First-principles data

We ran LDA on cubic hafnium oxide (space group Fm-3m) and found that its computed E_gap is 3.56 eV. Measurements on HfO2 (phase not stated) find a band gap of 6.0 eV.

When wurtzite BP (space group P63mc) (-2% biaxial strain in the (0001) plane) is calculated with HSE06@PBE, the computed direct gap E_g,dir is 3.687 eV. In the lab, BP (F-43m) shows a smallest direct gap of 4.25 eV (film, photo- and electroreflectance).

When a two-dimensional structure of HfZrTiSe6 is calculated with HSE06, the computed E_gap is 0.90 eV.

We ran GGA-PBE on NiCu2Zn (space group P4/mmm) (+3% strain along the [001] axis, no transverse cell relaxation) and found that its mean nearest-neighbour (NN) spacing is 2.547 angstrom, its shortest Ni–neighbor distance in the first coordination shell is 2.547 angstrom and its longest Ni–neighbour distance in the first coordination sphere is 2.624 angstrom.